Ag2Mo2O7 in P-1, -2% biaxial strain in the (100) plane by r2SCAN meta-GGA → volume 13 Å³ per atom [observed: unstrained Ag2Mo2O7 (P-1): volume = 13.37 Å³/atom (diffraction)]
barium strontium zinc phosphide (BaSrZnP2) in #36 by DFT-LDA → volume 25 Å³ per atom
Sr2Mn4Si3Ge in Amm2, at 6 GPa by SevenNet-0 (machine-learned potential) → volume 17 Å³ per atom
K2NiF4-type Sr2MoO4, ε_[001] = -1%, uniaxial by CHGNet 0.3.0 (machine-learned potential) → volume 15 Å³ per atom
C4H8N2O2Se in #2, -1% (010) biaxial strain by rVV10 → volume 10 Å³ per atom
W-Ta-Co-Al compound WTaCo8Al2 in #156 by PET-OMat-S (machine-learned potential) → volume 12 Å³ per atom
iridium yttrium fluoride (IrYF6) in #148 by GGA-PBEsol (remark: doubtful) → volume 17 Å³ per atom
TiSi2O6 in #5 by DFT-LDA → volume 14 Å³ per atom
Pt-Al compound Pt3Al in #59 by r2SCAN meta-GGA → volume 15 Å³ per atom
Co-Al compound Co5Al in #189, -1% (0001) biaxial strain by EAM (force field) → volume 11 Å³ per atom
Mo-Rh-Al compound Mo2RhAl in #123 by HSE06 hybrid DFT → volume 15 Å³ per atom
Hf-Co-Au compound Hf4Co3Au in #6 by SevenNet-l3i5 (machine-learned potential) → volume 17 Å³ per atom
zinc iridium germanide (ZnIr2Ge) in #225 by r2SCAN meta-GGA → volume 14 Å³ per atom
K2CAs2 in #139 by r2SCAN meta-GGA → volume 38 Å³ per atom
Hf2Ni2AlAs in I-42d, +2% uniaxial strain along [001] by MACE-MPA-0 (machine-learned potential) → volume 17 Å³ per atom
Pb2SnZnTe4 in P4/mmm, at 4 GPa by r2SCAN meta-GGA → volume 29 Å³ per atom
monoclinic YNbO4, -2.25% (010) biaxial strain by GGA-PBEsol → volume 12 Å³ per atom [observed: unstrained YNbO4 (C2/c): volume = 12.36 Å³/atom (diffraction)]
Mn-Rh-Co-Al compound MnRhCoAl in #215 by MACE-MPA-0 (machine-learned potential) → volume 13 Å³ per atom
TiVCr2N4 in Pmmm by GGA-PBEsol (remark: doubtful: it relaxed to a cell whose proportions differ from the given one's by over 8%) → volume 9 Å³ per atom
Zr-Fe-Au compound Zr2FeAu in #26 by GGA-PBEsol → volume 18 Å³ per atom
calcium gold phosphide (CaAuP) in #194 by r2SCAN meta-GGA → volume 21 Å³ per atom [observed: volume = 20.47 Å³/atom (diffraction)]
Hf-Ni-Ga compound HfNiGa in #189, ε_[0001] = +1%, uniaxial by r2SCAN meta-GGA → volume 15 Å³ per atom
cadmium tin chloride (CdSnCl6) in #148 by SevenNet-0+D3(BJ) (machine-learned potential) → volume 25 Å³ per atom
Cd2Hg2SeTe3 in #156 by GGA-PBEsol → volume 33 Å³ per atom